DFT results

## 2H-barium cobaltite, -1% biaxial strain in the (0001) plane
DFT-PBEsol results
lattice parameter along the a axis: 5.559 angstrom
length of lattice vector c: 4.734 angstrom
density: 6.404 g/cm^3
mean NN distance: 2.054 angstrom
minimum distance from Ba to its nearest neighbors: 2.784 angstrom
maximum first-shell Ba–neighbour separation r$_{max}$: 2.949 angstrom
expt.: unstrained BaCoO3 (BaNiO3 type, P63/mmc): a = 5.645, c = 4.752 Å (X-ray diffraction), density 6.1 g/cm³

## FeSb2 (space group Pnnm), started as Pnnm
DFT-PBEsol results
lattice parameter along the a axis: 5.774 angstrom
lattice constant b: 6.429 angstrom
length of lattice vector c: 3.119 angstrom
density: 8.589 g/cm^3
mean NN distance: 2.525 angstrom
minimum pair distance r$_{min}$ around Fe sites: 2.525 angstrom
expt.: a = 5.833, b = 6.538, c = 3.197 Å (diffraction, on the paper's own axes), density 8.27 g/cm³ (marcasite, from X-ray cell)

## Tl$_{3}$SbS$_{3}$ (space group R3m)
DFT-PBEsol results
lattice parameter along the a axis: 9.370 angstrom
length of lattice vector c: 7.364 angstrom
density: 7.394 g/cm^3
mean NN distance: 2.687 angstrom
expt.: a = 9.519, c = 7.364 Å (diffraction)

## K2NiF4-type strontium orthotitanate, -2% biaxial strain in the (110) plane
DFT-PBE results
lattice parameter along the a axis: 3.912 angstrom
length of lattice vector c: 12.43 angstrom
density: 5.016 g/cm^3
mean NN distance: 2.098 angstrom
minimum distance from Ti to its nearest neighbors: 1.956 angstrom
maximum first-shell Ti–neighbour separation r$_{max}$: 1.980 angstrom
expt.: unstrained Sr2TiO4 (I4/mmm): a = 3.884, c = 12.6 Å (diffraction), density 4.7 g/cm³

## ScGaAl$_{2}$N$_{4}$ (space group P-42m)
DFT-PBEsol results
lattice parameter along the a axis: 4.511 angstrom
length of lattice vector c: 4.563 angstrom
density: 4.017 g/cm^3
mean NN distance: 1.938 angstrom
minimum distance from N to its nearest neighbors: 1.913 angstrom
maximum first-shell N–neighbour separation r$_{max}$: 2.052 angstrom

## CsGaO$_{2}$ (space group Fd-3m), at 5 GPa
DFT-r2SCAN results
lattice parameter along the a axis: 8.296 angstrom
density: 5.458 g/cm^3
mean NN distance: 2.207 angstrom
minimum distance from Cs to its nearest neighbors: 3.440 angstrom
maximum first-shell Cs–neighbour separation r$_{max}$: 3.592 angstrom
volume strain ε$_{V}$: -4.804 %

## Sn$_{3}$SiO$_{8}$ (space group R-3), +1.6% biaxial strain in the (0001) plane
DFT-PBEsol results
lattice parameter along the a axis: 7.018 angstrom
length of lattice vector c: 8.746 angstrom
density: 6.840 g/cm^3
mean NN distance: 1.927 angstrom
minimum distance from Sn to its nearest neighbors: 2.036 angstrom
maximum first-shell Sn–neighbour separation r$_{max}$: 2.187 angstrom

## Gd$_{2}$CoC$_{4}$ (space group Ibam)
PBE+U results
lattice parameter along the a axis: 7.478 angstrom
lattice constant b: 9.856 angstrom
length of lattice vector c: 5.117 angstrom

## Ge$_{2}$Y$_{2}$Te$_{5}$ (space group P-3m1)
rVV10 results
lattice parameter along the a axis: 4.364 angstrom
length of lattice vector c: 17.56 angstrom
density: 5.509 g/cm^3
mean NN distance: 3.032 angstrom
minimum distance from Y to its nearest neighbors: 2.994 angstrom
maximum first-shell Y–neighbour separation r$_{max}$: 3.251 angstrom

## Mg$_{2}$ZrTiO$_{6}$ (space group P4/mmm), at 5 GPa
DFT-PBE results
lattice parameter along the a axis: 5.548 angstrom
length of lattice vector c: 3.958 angstrom
density: 3.866 g/cm^3
mean NN distance: 2.100 angstrom
average distance from the Mg site to its 12 nearest neighbors: 2.783 angstrom

## alpha-cristobalite SiO2 (space group P41212), -1% uniaxial strain along [001]
DFT-PBE results
lattice parameter along the a axis: 5.088 angstrom
length of lattice vector c: 7.039 angstrom
density: 2.190 g/cm^3
mean NN distance: 1.625 angstrom
minimum distance from O to its nearest neighbors: 1.625 angstrom
maximum first-shell O–neighbour separation r$_{max}$: 1.625 angstrom
expt.: unstrained SiO2 (low cristobalite, P41212): density 2.3 g/cm³ (296 K); unstrained SiO2 (α-cristobalite, P41212): a = 4.969, c = 6.925 Å

## Ag$_{9}$InSnSb (space group P4mm)
DFT-PBE results
lattice parameter along the a axis: 4.237 angstrom
length of lattice vector c: 12.98 angstrom
density: 9.450 g/cm^3
mean NN distance: 2.995 angstrom
minimum distance from Ag to its nearest neighbors: 2.993 angstrom
maximum first-shell Ag–neighbour separation r$_{max}$: 3.071 angstrom

## AlNbTe$_{4}$ (space group I222)
rev-vdW-DF2 results
lattice parameter along the a axis: 5.911 angstrom
lattice constant b: 6.113 angstrom
length of lattice vector c: 11.54 angstrom
density: 5.021 g/cm^3
mean NN distance: 2.639 angstrom
minimum distance from Nb to its nearest neighbors: 2.635 angstrom

## chromium gallium carbide MAX phase, +3% uniaxial strain along [1-100]
DFT-PBEsol results
lattice parameter along the a axis: 2.900 angstrom
length of lattice vector c: 12.26 angstrom
density: 7.026 g/cm^3
mean NN distance: 2.115 angstrom
minimum distance from C to its nearest neighbors: 1.947 angstrom
maximum first-shell C–neighbour separation r$_{max}$: 1.974 angstrom
expt.: unstrained Cr2GaC (MAX phase, P63/mmc): a = 2.88, c = 12.61 Å; unstrained Cr2GaC (P63/mmc): density 6.81 g/cm³ (theoretical density from lattice parameters)

## Sc4InBN6 (space group P3m1)
DFT-r2SCAN results
lattice parameter along the a axis: 3.457 angstrom
length of lattice vector c: 15.52 angstrom
density: 4.027 g/cm^3
mean NN distance: 1.974 angstrom

## GaAl$_{2}$BN$_{4}$ (space group Amm2)
PBE+D3(BJ) results
lattice parameter along the a axis: 2.982 angstrom
lattice constant b: 13.47 angstrom
length of lattice vector c: 10.55 angstrom
density: 2.988 g/cm^3
mean NN distance: 1.676 angstrom

## Ti$_{2}$HgC$_{2}$ (space group P4mm), -1.5% uniaxial strain along [110]
DFT-PBE results
lattice parameter along the a axis: 3.984 angstrom
length of lattice vector c: 5.372 angstrom
density: 6.240 g/cm^3
mean NN distance: 2.102 angstrom
minimum distance from Hg to its nearest neighbors: 2.223 angstrom
maximum first-shell Hg–neighbour separation r$_{max}$: 2.223 angstrom

## NdAu2Si2 (space group I4/mmm)
DFT-PBEsol results
remark: not the ground state
lattice parameter along the a axis: 4.266 angstrom
length of lattice vector c: 10.19 angstrom
density: 10.64 g/cm^3
mean NN distance: 2.593 angstrom
expt.: a = 4.28, c = 10.17 Å (diffraction)

## Y$_{6}$Co$_{2}$Ga (space group Immm)
DFT-PBE results
lattice parameter along the a axis: 9.294 angstrom
lattice constant b: 9.596 angstrom
length of lattice vector c: 9.849 angstrom

## LaAgO$_{2}$ (space group R-3m)
DFT-PBEsol results
lattice parameter along the a axis: 3.796 angstrom
length of lattice vector c: 18.19 angstrom
density: 6.120 g/cm^3
mean NN distance: 2.115 angstrom
minimum distance from La to its nearest neighbors: 2.415 angstrom
maximum first-shell La–neighbour separation r$_{max}$: 2.415 angstrom

## WMoSTe$_{3}$ (space group P3m1), +1.2% uniaxial strain along [1-100]
rVV10 results
lattice parameter along the a axis: 3.528 angstrom
length of lattice vector c: 13.73 angstrom
density: 7.849 g/cm^3
mean NN distance: 2.667 angstrom
minimum distance from Te to its nearest neighbors: 2.750 angstrom
maximum first-shell Te–neighbour separation r$_{max}$: 2.776 angstrom

## Co$_{10}$NiCu (space group P3m1)
DFT-PBE results
lattice parameter along the a axis: 2.502 angstrom
length of lattice vector c: 24.44 angstrom
density: 8.922 g/cm^3
mean NN distance: 2.465 angstrom
minimum distance from Ni to its nearest neighbors: 2.497 angstrom
maximum first-shell Ni–neighbour separation r$_{max}$: 2.506 angstrom

## GaAlN2 (space group P3m1), P3m1 order with 17% unlike pairs
DFT-PBEsol results
lattice parameter along the a axis: 3.147 angstrom
length of lattice vector c: 15.27 angstrom
density: 4.745 g/cm^3
mean NN distance: 1.912 angstrom

## Mn$_{2}$Ir$_{4}$HgGe (space group R-3m)
DFT-PBE results
lattice parameter along the a axis: 4.378 angstrom
length of lattice vector c: 21.65 angstrom
density: 15.97 g/cm^3
mean NN distance: 2.584 angstrom
minimum distance from Mn to its nearest neighbors: 2.599 angstrom
maximum first-shell Mn–neighbour separation r$_{max}$: 3.145 angstrom

## Ru$_{2}$CuAl (space group Pmn2$_{1}$), +3% biaxial strain in the (001) plane
DFT-PBEsol results
lattice parameter along the a axis: 4.454 angstrom
lattice constant b: 4.690 angstrom
length of lattice vector c: 5.162 angstrom
density: 9.015 g/cm^3
mean NN distance: 2.570 angstrom
minimum distance from Cu to its nearest neighbors: 2.567 angstrom

## B1 cadmium(II) oxide, at 8 GPa
DFT-r2SCAN results
lattice parameter along the a axis: 4.650 angstrom
density: 8.485 g/cm^3
mean NN distance: 2.325 angstrom
minimum distance from Cd to its nearest neighbors: 2.325 angstrom
maximum first-shell Cd–neighbour separation r$_{max}$: 2.325 angstrom
volume strain ε$_{V}$: -4.675 %
expt.: CdO (Fm-3m) at ambient pressure: a = 4.696 Å (diffraction); CdO (cubic, Fm-3m) at ambient pressure: density 8150 kg/m³ (298 K)

## ZrMnAuIn (space group P4mm), +1% biaxial strain in the (110) plane
DFT-PBE results
lattice parameter along the a axis: 3.466 angstrom
length of lattice vector c: 6.479 angstrom
density: 9.772 g/cm^3
mean NN distance: 2.878 angstrom
minimum distance from In to its nearest neighbors: 2.927 angstrom
maximum first-shell In–neighbour separation r$_{max}$: 3.466 angstrom

## Ba$_{2}$TiSnO$_{6}$ (space group P4/mmm), +1.5% biaxial strain in the (001) plane
DFT-PBE results
lattice parameter along the a axis: 5.890 angstrom
length of lattice vector c: 4.084 angstrom
density: 6.296 g/cm^3
mean NN distance: 2.208 angstrom
minimum distance from Sn to its nearest neighbors: 2.042 angstrom
maximum first-shell Sn–neighbour separation r$_{max}$: 2.140 angstrom

## Zr$_{3}$TaCr$_{2}$ (space group Fd-3m)
DFT-PBE results
lattice parameter along the a axis: 12.11 angstrom

## HfWS$_{2}$Se$_{2}$ (space group P3m1)
PBE+D3(BJ) results
lattice parameter along the a axis: 3.386 angstrom
length of lattice vector c: 24.82 angstrom
density: 7.877 g/cm^3
mean NN distance: 2.521 angstrom
minimum distance from Hf to its nearest neighbors: 2.504 angstrom
maximum first-shell Hf–neighbour separation r$_{max}$: 2.648 angstrom

## CaGa$_{2}$S$_{4}$ (calcium thiogallate) (space group Cccm), -0.75% uniaxial strain along [100]
DFT-PBEsol results
lattice parameter along the a axis: 5.925 angstrom
lattice constant b: 9.998 angstrom
length of lattice vector c: 10.05 angstrom
density: 3.434 g/cm^3
mean NN distance: 2.364 angstrom
minimum distance from Ca to its nearest neighbors: 2.950 angstrom

## cotunnite-type CaH2 (space group Pnma)
DFT-PBEsol results
lattice parameter along the a axis: 5.808 angstrom
lattice constant b: 3.532 angstrom
length of lattice vector c: 6.682 angstrom
density: 2.040 g/cm^3
mean NN distance: 2.269 angstrom
minimum pair distance r$_{min}$ around Ca sites: 2.215 angstrom
expt.: a = 5.925, b = 3.581, c = 6.776 Å (diffraction, on the paper's own axes), density 1.9 g/cm³ (298 K)